{"formula": "W6PtAl", "sg": "Pm-3", "xc": "DFT (LDA)", "volume [Å³/atom]": 15.1}
{"formula": "monoclinic Bi1 Cs1 N1", "sg": "C2/m", "xc": "TM", "density of states within about 0.4 eV of the Fermi level [states/eV per atom]": 0.592}
{"formula": "Heusler MnPd2In", "xc": "PET-OMat-S (machine-learned potential)", "remark": "without LO-TO splitting", "highest zone-center phonon frequency [cm-1]": 173}
{"formula": "orthorhombic ordered YFe2Si1.5Ge0.5", "sg": "Amm2", "xc": "DFT (r2SCAN)", "volume [Å³/atom]": 15.0}
{"formula": "orthorhombic Mg1 Se1 Te2 Zn2", "sg": "Imm2", "case": "shear strain of +2.25% between the [100] and [010] directions", "xc": "DFT (r2SCAN)", "static dielectric constant": 9.2}
{"formula": "cubic Ni1 Pt7", "sg": "Fm-3m", "case": "(001) in-plane biaxial strain of +2%", "xc": "DFT (PBEsol)", "density of states within about 0.2 eV of the Fermi level [states/eV per atom]": 1.693, "spin polarisation near the Fermi level [%]": -25.16, "largest spin moment on one atom [μB]": 0.909, "energy relative to the unstrained cell [meV/atom]": 9.531, "mean in-plane stress, positive in tension [GPa]": 4.902}
{"formula": "tetragonal AGS", "case": "+1.5% strain along [001], no Poisson relaxation", "xc": "WC", "lowest optical phonon at the zone centre (negative if imaginary) [cm⁻¹]": 20.27}
{"formula": "1T-WS2", "sg": "P-3m1", "experiment": "WS2 (R3m): volume 17.74 Å³/atom (diffraction)", "xc": "HSE06+D3(BJ)", "volume [Å³/atom]": 16.6}
{"formula": "trigonal Ge2 Mg1 Sr1 Zn2", "sg": "P-3m1", "case": "(0001) in-plane biaxial strain of -1.6%", "xc": "r2SCAN+rVV10", "volume [Å³/atom]": 20.1}
{"formula": "tetragonal Ba1 Ca2 O1 Sb2 Sr1", "sg": "I4mm", "xc": "SevenNet-0 (machine-learned potential)", "remark": "without LO-TO splitting", "highest zone-center phonon frequency [cm-1]": 233}
{"formula": "monoclinic Bi1 Sb1 Se1 Te2", "sg": "P2/m", "case": "[010] axis strained uniaxially by -1.5%", "xc": "r2SCAN+D3(BJ)", "longest distance from Bi to its first shell of neighbours [Å]": 3.052, "mean transverse strain [%]": 0.477}
{"formula": "trigonal Hf2 Se3 Ta1 Te3", "sg": "P3m1", "case": "(0001) biaxial strain, ε∥ = -4.5%, ε⊥ = 0", "xc": "rVV10", "remark": "doubtful", "density of states within about 0.2 eV of the Fermi level [states/eV per atom]": 0.474}
{"formula": "rhombohedral Cl6 Rb1 Re1", "sg": "R-3", "case": "(10-10) in-plane biaxial strain of +0.5%", "xc": "DFT (PBEsol)", "density of states within about 0.2 eV of the Fermi level [states/eV per atom]": 0.569, "spin polarisation near the Fermi level [%]": 99.98, "largest spin moment on one atom [μB]": 1.252, "energy relative to the unstrained cell [meV/atom]": 0.095, "mean in-plane stress, positive in tension [GPa]": 0.102}
{"formula": "rhombohedral As4 B1 Ga2 In1", "sg": "R3m", "case": "(0001) in-plane biaxial strain of -1.6%", "xc": "GFN1-xTB (tight binding)", "volume [Å³/atom]": 21.2}
{"formula": "Sr2Hf3O8", "sg": "C2/m", "xc": "MACE-MPA-0 (machine-learned potential)", "shear modulus (Hill average) [GPa]": 43.44, "Young's modulus (Hill average) [GPa]": 114.7, "Poisson's ratio (Hill average)": 0.320, "longitudinal speed of sound in a polycrystal [km/s]": 4.862, "transverse speed of sound in a polycrystal [km/s]": 2.501, "elastic Debye temperature [K]": 335.0}
{"formula": "Hf2Ti3Mn", "sg": "R-3m", "xc": "DFT (PBEsol)", "lowest optical phonon at the zone centre (negative if imaginary) [cm⁻¹]": 95.45}
{"formula": "tetragonal ordered In0.25Ga0.25Al0.5P", "sg": "I-4", "xc": "DFT (r2SCAN)", "lattice constant a [Å]": 5.573, "lattice constant c [Å]": 11.15, "density [g/cm³]": 3.475, "mean distance to the nearest neighbour [Å]": 2.390}
{"formula": "BaCa3Zn4Ge4", "sg": "C2/m", "xc": "DFT (r2SCAN)", "remark": "without LO-TO splitting", "highest zone-center phonon frequency [cm-1]": 235}
{"formula": "BeZnTe2", "sg": "Pmc21", "xc": "r2SCAN+D4", "calculated smallest direct gap [eV]": 2.334}
{"formula": "tetragonal Cu1 Ir1 W2", "sg": "I4/mmm", "xc": "DFT (PBEsol)", "elastic constant C13 [GPa]": 237.4, "elastic constant C33 [GPa]": 427.5, "elastic constant C44 [GPa]": 152.6, "Poisson's ratio (Hill average)": 0.368}
{"formula": "tetragonal Ag2 Sc1 Si2", "sg": "I4/mmm", "xc": "hybrid DFT (HSE06)", "lowest optical phonon at the zone centre (negative if imaginary) [cm⁻¹]": 78.80}
{"formula": "tetragonal Ag4 Pd4 Pt1", "sg": "I4/mmm", "xc": "TM", "density of states within about 0.2 eV of the Fermi level [states/eV per atom]": 0.503}
{"formula": "hexagonal beryllia", "sg": "P6_3/m", "experiment": "BeO (bromellite, P63mc): formation enthalpy -3.159 eV/atom", "xc": "DFT (PBEsol)", "formation energy [eV/atom]": -2.74}
{"formula": "rhombohedral H2 Hf1 Se1", "sg": "R3m", "case": "(0001) in-plane biaxial strain of -2.25%", "xc": "GW (G0W0@HSE06)", "calculated smallest direct gap [eV]": 1.637}
{"formula": "TaRhPt2", "sg": "P4/mmm", "xc": "PET-OMAD-S (machine-learned potential)", "bulk modulus [GPa]": 265}
{"formula": "tetragonal ordered In0.4Ga0.2Al0.4N", "sg": "I-4m2", "xc": "hybrid DFT (HSE06)", "calculated smallest direct gap [eV]": 2.157}
{"formula": "trigonal Ge2 Mg1 Rh2 Y1", "sg": "P-3m1", "xc": "DFT (LDA)", "calculated band gap [eV]": 0.00}
{"formula": "SrPdZn3", "sg": "I4mm", "xc": "DFT (r2SCAN)", "density of states within about 0.2 eV of the Fermi level [states/eV per atom]": 0.424, "Drude plasma energy (mean over directions) [eV]": 5.785, "Drude plasma energy (in the basal plane) [eV]": 6.254, "Drude plasma energy (along c) [eV]": 4.708, "resistivity times mean free path, ρλ (mean over directions) [10⁻¹⁶ Ω m²]": 12.38, "resistivity times mean free path, ρλ (in the basal plane) [10⁻¹⁶ Ω m²]": 10.60}
{"formula": "rhombohedral tantalum monoxide", "sg": "R-3m", "experiment": "TaO (Fm-3m): volume 10.81 Å³/atom (diffraction)", "xc": "DFT (LDA)", "volume [Å³/atom]": 10.5}
{"formula": "cubic Ga1 Li1 Pd1 Zr1", "sg": "F-43m", "xc": "DFT (LDA)", "remark": "without LO-TO splitting", "highest zone-center phonon frequency [cm-1]": 402}
{"formula": "hexagonal N4 Ta3 W1", "sg": "P-6m2", "xc": "hybrid DFT (HSE06)", "density of states within about 0.2 eV of the Fermi level [states/eV per atom]": 0.247}
{"formula": "tetragonal Sb1 Ti1 Zr1", "sg": "I4mm", "xc": "DFT (r2SCAN)", "formation energy [eV/atom]": -0.52}